Crystal & Space group & Case & measured & Functional & Result \\
\hline
yellow indium(III) iodide & - & - & formation enthalpy -238 kJ/mol (298 K) & r2SCAN+rVV10 & enthalpy of formation -0.58 eV atom⁻¹ \\
Ir2NpSi2 & P4/nmm & - & - & time-dependent LDA & main EELS peak energy (TDDFT) 20.8 eV \\
orthorhombic sodium perchlorate & Cmcm & - & - & r2SCAN & optical dielectric constant 2.17; frequency of the lowest Γ-point optical mode 35 cm^-1; top of the phonon spectrum at Γ with the LO–TO correction applied 1207 cm^-1; lowest polar phonon frequency 117 cm^-1; Δn(0) 0.32 \\
BiZrTh & I4/mmm & - & - & phonons alone in r2SCAN, at 300 K & electron λ_mfp (300 K, r2SCAN) 6.1 nm \\
Pb2SrAs2 & R-3m & species: O2 & - & rev-vdW-DF2 & exothermicity of the O2 uptake reaction 6.33 eV per molecule; O2 mass uptake (step 1) 2.5 % \\
tantalum oxide dichloride & C2/m & - & - & HSE06+D3 & total magnetic moment per atom 0.00 μB/atom \\
K4Po3 & P6_3/mmc & - & - & r2SCAN+rVV10 & frequency of the lowest Γ-point optical mode 15 cm^-1; top of the phonon spectrum at Γ with the LO–TO correction applied 134 cm^-1 \\
Mn3Cd2O8 & C2/m & - & - & r2SCAN+U & calculated density 5.86 g/cc; energy above the convex hull of competing phases -43 meV per atom \\
AuBaLi6 & R-3m & - & - & r2SCAN & enthalpy of formation -0.16 eV atom⁻¹ \\
Mg2BaSe3 & Immm & - & - & r2SCAN+rVV10 & enthalpy of formation -1.75 eV atom⁻¹ \\
K3BaBiTe & P-6m2 & - & - & r2SCAN+rVV10 & elastic shear modulus 10.6 GPa; Young's modulus of elasticity 27.2 GPa \\
half-Heusler PtTiGe & - & element: Ge & - & PBEsol, harmonic & lowest Γ-point optical phonon frequency (PBEsol, negative if imaginary) 199 cm^-1; highest zone-centre vibrational frequency in PBEsol neglecting LO–TO splitting 247 cm^-1; min ω_ph(q) over cell-doubling q (PBEsol, < 0 if imaginary) 85 cm^-1; largest imaginary phonon frequency from PBEsol (shown as negative, 0 if none) 0 cm^-1; maximum phonon frequency (PBEsol) 300 cm^-1; average phonon wavenumber in GGA-PBEsol 190 cm^-1 \\
HgRb6Se4 & P6_3mc & - & - & r2SCAN+rVV10, at 0 K, by one route & spontaneous electric polarisation (P_s) 1.5 μC/cm² \\
LaRuSi & P4/nmm & - & volume 20.92 Å³/atom (diffraction) & r2SCAN & average volume per atom 21.6 Å³/atom \\
indium monotelluride & C2/m & - & InTe (I4/mcm): formation enthalpy -17.2 kcal/mol (298 K) & r2SCAN & enthalpy of formation -0.43 eV atom⁻¹ \\
β-cesium tin bromide & - & - & - & r2SCAN & optical dielectric constant 5.93 \\
Ba2ZnTeO6 & R-3m & - & - & HSE06 & total magnetic moment per atom 0.00 μB/atom \\
antimony trioxide & P321 & - & Sb2O3 (Fd-3m): volume 17.17 Å³/atom (diffraction) & r2SCAN+rVV10 & average volume per atom 22.0 Å³/atom \\
HgPbS2 & P3m1 & - & - & HSE06+D3 & enthalpy of formation -0.37 eV atom⁻¹ \\
boron nitride & P-6m2 & - & - & r2SCAN & electron effective mass 0.64 mₑ \\
Cs2KVF6 & Fm-3m & - & - & r2SCAN+rVV10 & computed energy band gap 1.02 eV \\
YSrS2 & Fd-3m & - & - & r2SCAN & total magnetic moment per atom 0.00 μB/atom \\
niobium arsenide & P4_2mc & - & - & PBEsol & enthalpy of formation -0.75 eV atom⁻¹ \\
TaHfCN & R3m & - & - & r2SCAN & enthalpy of formation -1.24 eV atom⁻¹ \\